DFT results

LAK run on Rb3Na2SiP3 (space group P21/c) finished: formation energy per atom = -0.53 eV per atom
r2SCAN+rVV10 run on HgCdO2 (space group P21/c) finished: mean atomic volume = 14.4 Å3/atom; vs measured: HgCdO2 (C2/m): volume = 15.04 Å³/atom (diffraction)
r2SCAN run on Co2O8Si3 (space group I212121, No. 24) finished: total magnetic moment per atom = 0.00 μB/atom
r2SCAN run on F6SrTe (space group P21/c, No. 14) finished: D_calc = 4.14 g/cm3, E_hull (compound itself excluded from the hull) = 20 meV atom⁻¹, E_coh per atom = 4.16 eV per atom
r2SCAN+DMFT at 600 K run on calcium niobium oxide CaNbO3 (space group Pnma, No. 62), double counting: following, bands: r2scan, kelvin: 600 finished: minimum of the magnetic-ion character at the VBM and at the CBM (DMFT, 0 if gapless or if the gap is set by a wide band) = 0.00 %, DMFT renormalisation factor Z = 0.74
r2SCAN run on V-Ga-Sn compound V9GaSn2 (space group P-3c1, No. 165), (10-11) face finished: surface energy γ = 2.01 J/m²
r2SCAN+U run on iron indium hafnium oxide FeInHf2O6 (space group P6/mmm, No. 191) (remark: the magnetic order is undecided) finished: total magnetic moment per atom = 0.50 μB/atom
r2SCAN+rVV10 run on niobium molybdenum oxide Nb2MoO7 (space group P21/c, No. 14) finished: calculated VBM–CBM gap = 0.00 eV
r2SCAN run on zirconium tin oxide ZrSn2O6 (space group P-31m, No. 162) finished: modulus of elasticity in shear = 102 GPa, Young's modulus = 261 GPa
r2SCAN+rVV10 run on lanthanum magnesium tin telluride La2MgSnTe6 (space group P4/nmm, No. 129) finished: D_calc = 6.37 g/cm3, E_hull (compound itself excluded from the hull) = 28 meV atom⁻¹, E_coh per atom = 4.10 eV per atom, D(EF) = 0.11 per eV per atom
r2SCAN+DMFT at 600 K with a fixed double counting, paramagnetic run on titanium manganese germanide TiMnGe (space group P-62m, No. 189), double counting: fixed, bands: r2scan, kelvin: 600 finished: gap in the paramagnetic DMFT spectral function = 0.0 eV, DMFT local moment m_loc on long timescales = 1.35 μB, instantaneous on-site magnetic moment m_inst (DMFT) = 2.38 μB
r2SCAN run on aluminum vanadium oxide AlVO4 (space group C2221, No. 20), no spin finished: calculated lowest direct bandgap = 3.81 eV